Simulation summary

PdFe3 (C2/m), on the lattice of MnFe3 | DFT-PBE | net magnetic moment: 0.00 μB/atom
Sn$_{2}$C (I4$_{1}$/amd) | MACE-MPA-0 (machine-learned potential) | volume: 19.0 Å³/atom
ordered Cd$_{0.5}$Zn$_{0.5}$Te (P$\bar{4}$m2), (110) in-plane biaxial strain of +2.4%, no out-of-plane cell relaxation | DFT-r2SCAN (remark: without LO-TO splitting) | highest zone-center phonon frequency: 158 cm-1
In$_{7}$As$_{6}$Sb (R3m) | PET-OMAD-S (machine-learned potential) | formation energy: -0.17 eV/atom
TlSe-type thallium indium disulfide, [001]–[100] shear strain: +1.5% | DFT-r2SCAN | theoretical smallest direct gap: 1.244 eV; vs lab value: unstrained TlInS2 (monoclinic layered, C2/c): smallest direct gap = 2.28 eV (300 K, optical measurements)
SnC3Si (R3m) | mBJ | hole mass (harmonic mean over directions): 0.443 m_e
ScInAlN$_{3}$ (Cm), Cm chemical order, 57% hetero-pairs | PET-MAD-S 1.6+D3(BJ) (machine-learned potential) | volume: 13.1 Å³/atom
CoAl$_{3}$ (P4$_{2}$/mnm), at the lattice parameters of CoGa$_{3}$ | WC | theoretical band gap: 0.00 eV